{"compound": "PbMgS2", "space_group": "#160", "system": "at 1.5 GPa", "method": "LDA", "volume per atom [Å3/atom]": 26.6}
{"compound": "CuAu-ordered Ga2AsP", "space_group": "#115", "method": "PBEsol", "volume per atom [Å3/atom]": 21.3}
{"compound": "zincblende AlAs", "space_group": "#216", "lab value": "volume = 22.67 Å³/atom (diffraction)", "method": "r2SCAN", "volume per atom [Å3/atom]": 22.9}
{"compound": "GeSb2Se2Te2", "space_group": "#44", "method": "PET-MAD-S 1.6 (machine-learned potential)", "volume per atom [Å3/atom]": 30.2}
{"compound": "SnSi2O6", "space_group": "#5", "method": "MACE-MPA-0 (machine-learned potential)", "volume per atom [Å3/atom]": 14.9}
{"compound": "ZrTiSi4", "space_group": "#22", "method": "PBEsol", "volume per atom [Å3/atom]": 15.1}
{"compound": "Ca3AsSb", "space_group": "#221", "system": "-2.4% uniaxial strain along [110]", "method": "PBE+D3(BJ)", "volume per atom [Å3/atom]": 31.4}
{"compound": "Mg3ZnO4", "space_group": "R-3m", "method": "r2SCAN", "volume per atom [Å3/atom]": 9.4}
{"compound": "BaRu2P2", "space_group": "#139", "method": "PET-OMAD-S (machine-learned potential)", "volume per atom [Å3/atom]": 19.3}
{"compound": "Ba2SrPbHf4O12", "space_group": "I4/mmm", "system": "-0.8% uniaxial strain along [100]", "method": "r2SCAN", "volume per atom [Å3/atom]": 14.1}
{"compound": "Cu2Sb-type MnAlGe", "space_group": "#129", "system": "-1% uniaxial strain along [001]", "lab value": "unstrained MnAlGe (P4/nmm): volume = 15.15 Å³/atom (diffraction)", "method": "PBEsol", "volume per atom [Å3/atom]": 14.3}
{"compound": "Cu3TaSe3S", "space_group": "#160", "method": "PBEsol", "volume per atom [Å3/atom]": 21.5}
{"compound": "V2TaNbO8", "space_group": "#12", "method": "optB88-vdW", "volume per atom [Å3/atom]": 11.1}
{"compound": "YTeCl", "space_group": "P63mc", "method": "r2SCAN+rVV10", "volume per atom [Å3/atom]": 31.0}
{"compound": "beta-NaGaO2", "lab value": "volume = 13.12 Å³/atom (diffraction)", "method": "PBEsol", "volume per atom [Å3/atom]": 13.2}
{"compound": "RhCo2", "space_group": "P-3m1", "method": "PET-OMat-S (machine-learned potential)", "volume per atom [Å3/atom]": 12.2}
{"compound": "AgCrSe2", "space_group": "#160", "system": "+3% biaxial strain in the (11-20) plane", "lab value": "unstrained AgCrSe2 (R3m): volume = 20.66 Å³/atom (4 K, diffraction)", "method": "PET-OMat-S (machine-learned potential)", "volume per atom [Å3/atom]": 22.3}
{"compound": "CdGeS2", "space_group": "#140", "system": "+1.2% biaxial strain in the (001) plane", "method": "optB88-vdW", "volume per atom [Å3/atom]": 27.0}
{"compound": "HfPb5C3Ge3", "space_group": "#156", "system": "at 8 GPa", "method": "PBEsol", "volume per atom [Å3/atom]": 20.1}
{"compound": "Ca3ZnO4", "space_group": "#187", "method": "MACE-MPA-0 (machine-learned potential)", "volume per atom [Å3/atom]": 15.6}
{"compound": "La3Au3As4", "space_group": "#220", "method": "MACE-MPA-0 (machine-learned potential)", "volume per atom [Å3/atom]": 24.3}
{"compound": "cotunnite (PbCl2)", "system": "+0.75% biaxial strain in the (010) plane", "lab value": "unstrained PbCl2 (Pnma): volume = 25.91 Å³/atom (diffraction)", "method": "PBEsol", "volume per atom [Å3/atom]": 25.6}
{"compound": "Mn2FePtZn4", "space_group": "Pmmm", "system": "+2% uniaxial strain along [100]", "method": "PET-OMat-S (machine-learned potential)", "volume per atom [Å3/atom]": 13.9}
{"compound": "GeSi3O8", "space_group": "C2/m", "system": "+1.5% biaxial strain in the (100) plane", "method": "PBE", "volume per atom [Å3/atom]": 8.6}
{"compound": "Ga6P5As", "space_group": "P3m1", "method": "GFN1-xTB (tight binding)", "volume per atom [Å3/atom]": 22.8}
{"compound": "BaSrHfTiO6", "space_group": "#216", "system": "at 5 GPa", "method": "SevenNet-0 (machine-learned potential)", "volume per atom [Å3/atom]": 13.2}
{"compound": "HfTa", "space_group": "#12", "method": "MACE-MPA-0 (machine-learned potential)", "volume per atom [Å3/atom]": 20.2}
{"compound": "Sr2HfSnO6", "space_group": "#83", "method": "SevenNet-l3i5 (machine-learned potential)", "volume per atom [Å3/atom]": 13.9}
{"compound": "MgTe", "space_group": "#216", "lab value": "MgTe (P63mc): volume = 32.42 Å³/atom (diffraction)", "method": "PBE", "volume per atom [Å3/atom]": 34.5}
{"compound": "TiMoN2O2", "space_group": "#12", "system": "-1% biaxial strain in the (010) plane", "method": "PBEsol", "volume per atom [Å3/atom]": 12.2}
{"compound": "ScInCd2Al2O8", "space_group": "Pm", "system": "at 12 GPa", "method": "r2SCAN", "volume per atom [Å3/atom]": 10.8}
{"compound": "Nb4As3P", "space_group": "#8", "method": "PBEsol", "volume per atom [Å3/atom]": 16.7}